First-principles data

SiGe3N4O2 in P1
functional: PBE
cell volume per atom: 14 Å3/atom

InAlP2 in P-4m2, in the InGaP2 lattice
functional: PBEsol+D3(BJ)
theoretical band gap: 1.4 eV
experiment: In0.5Al0.5P (zincblende random alloy, F-43m): smallest direct gap = 2.6 eV (film, low-temperature optical absorption)

wurtzite silicon carbide, initialized in the wurtzite phase
functional: WC
remark: doubtful: it includes the strain energy of another functional's geometry
ΔE relative to R3m: 3.22 meV per atom

Pb2GeSe3 in P-3m1, shear strain of +3.6% between the [0001] and [1-100] directions
functional: PBE
elastic strain energy: 4.867 meV per atom
shear component of the stress tensor: 1.557 GPa

tellurium in Pm-3m, -1% isotropic strain within the (001) plane
functional: rSCAN
average DOS within approximately ±0.2 eV of the Fermi level: 0.537 states/eV per atom
mean magnitude of the group velocity on the Fermi surface: 16.09 10⁵ m/s
elastic strain energy: 2.584 meV per atom
average in-plane stress (σxx + σyy)/2 (tensile > 0): -1.159 GPa

IrRhCo2 in R-3m
functional: MACE-MPA-0 (machine-learned potential)
elastic constant C44: 115.2 GPa
Poisson's ratio (Voigt–Reuss–Hill average): 0.267
speed of sound (longitudinal, polycrystalline): 5.720 km/s
transverse wave speed cT in a polycrystalline solid: 3.226 km/s
θD^el: 454.6 K

Pt4Ni4Ge3Si5 in Pm, uniaxially strained by +3.6% along [010]
functional: PBEsol
cell volume per atom: 14 Å3/atom

FeNiB2 in Pmn2_1
functional: PET-OMAD-S (machine-learned potential)
cell volume per atom: 8 Å3/atom

LaB12Si in P4/mmm
functional: MACE-MPA-0 (machine-learned potential)
enthalpy of formation: -0.1 eV/atom

antifluorite magnesium stannide in Fm-3m, at 3 gigapascals
functional: PBE0
theoretical band gap: 0.9 eV
experiment: Mg2Sn (antifluorite, Fm-3m) at ambient pressure: band gap = 0.35 eV (at 0 K)

Ba2ZrTiO6 in P4/mmm, +3% strain along the [110] axis, no transverse cell relaxation
functional: r2SCAN
elastic strain energy: 10.81 meV per atom
σ_uniaxial (tensile > 0): 8.593 GPa

CoZnTe2 in P3m1, +1.5% isotropic strain within the (11-20) plane
functional: PBEsol
net magnetization: 0.5 Bohr magnetons per atom